Formula  Space group  System  Functional  Remark  Result  lab value
Al2Ga2NP3  Cm  -  DD-RSH-CAM  -  calculated smallest direct gap 1.214 eV  -
CdHg3S2Se2  Cmm2  lattice fixed to that of Hg3PbS2Se2  HSE06  doubtful: it relaxed to a cell whose proportions differ from the given one's by over 8%  calculated smallest direct gap 0.400 eV  -
33R-SiC  R3m  -2.4% biaxial strain in the (10-10) plane  r2SCAN  -  calculated smallest direct gap 3.476 eV  unstrained SiC (cubic, F-43m): smallest direct gap 6.0 eV (300 K)
lutetium oxysulphide  P-3m1  -  LDA  -  calculated smallest direct gap 3.002 eV  band gap 4.48 eV (powder, diffuse reflectance)
Hf2PtSe4Te2  Cm  -  HSE06+D3(BJ)  -  calculated smallest direct gap 1.030 eV  -
CdMgTe6Zn4  P3m1  -  GW (G0W0@r²SCAN)  -  calculated smallest direct gap 2.114 eV  -
α-selenious anhydride  -  -  DD-RSH-CAM  -  calculated smallest direct gap 6.683 eV; median energy of the optical transitions 10.17 eV  -
AsBeCaH  P3m1  -  r²SCAN+SOC  -  calculated smallest direct gap 2.533 eV  -
rhombohedral zinc orthogermanate  -  -3% uniaxial strain parallel to [0001]  HSE06  -  calculated smallest direct gap 4.048 eV; energy relative to the unstrained cell 6.852 meV/atom; uniaxial stress, positive in tension -5.447 GPa  unstrained Zn2GeO4 (R-3): band gap 4.68 eV
In4Ga2Se5S  P3m1  at 8 GPa  rev-vdW-DF2  -  calculated smallest direct gap 0.666 eV  -
triclinic bismuth orthoniobate  -  -  revTPSS  -  calculated smallest direct gap 2.696 eV  band gap 3.36 eV (powder, diffuse reflectance)
InGaB2As4  P1  -  evGW0@r²SCAN  -  calculated smallest direct gap 0.640 eV  -
antiperovskite OSnSr3  Pm-3m  shear strain of +4.5% between the [110] and [001] directions  SOGGA11-X  -  calculated smallest direct gap 1.463 eV; energy relative to the unstrained cell 7.098 meV/atom; shear stress 1.556 GPa  -
Cd7MgS4Se4  P3m1  -  GLLB-SC  -  calculated smallest direct gap 1.760 eV  -
C4H6N2Te2Ge  Pmmn  under 2 GPa  vdW-DF3-opt1  -  calculated smallest direct gap 2.045 eV  -
Ag3F7Ge  R3m  -  BLYP+D3(BJ)  -  calculated smallest direct gap 0.858 eV  -
As4Ga3In4P3  R3m  under 4.5 GPa  revPBE0  -  calculated smallest direct gap 1.733 eV  -
OPtS2Sr  Cmcm  -  HISS+SOC  -  calculated smallest direct gap 2.045 eV  -
ilmenite-type cadmium metastannate  -  uniaxial ε_[1-100] = +2.4%, ε⊥ = 0  evGW@r²SCAN  -  calculated smallest direct gap 2.875 eV  unstrained CdSnO3 (ilmenite, R-3): band gap 3.07 eV
monoclinic ClKO3  P2_1/m  -  HSE06@PBE  -  calculated smallest direct gap 7.153 eV  band gap 8.0 eV (reflection and photoemission yield spectra)
Ca3PSb  Pmmn  lattice fixed to that of Sr3PSb  HSE06  -  calculated smallest direct gap 1.440 eV; median energy of the optical transitions 3.685 eV  -
BaCr2O5  Pmmn  +3% uniaxial strain parallel to [001]  r²SCAN+rVV10  -  calculated smallest direct gap 1.002 eV  -
NaBrF6  R-3m  -  r2SCAN  -  calculated smallest direct gap 4.002 eV  -
monoclinic Ba2BiO6Ta  -  -3% uniaxial strain parallel to [010]  HSE06  -  calculated smallest direct gap 3.374 eV; energy relative to the unstrained cell 7.667 meV/atom; uniaxial stress, positive in tension -5.035 GPa  Ba2BiO6Ta (R-3): band gap 3.2 eV (film, 40 nm, optical absorption)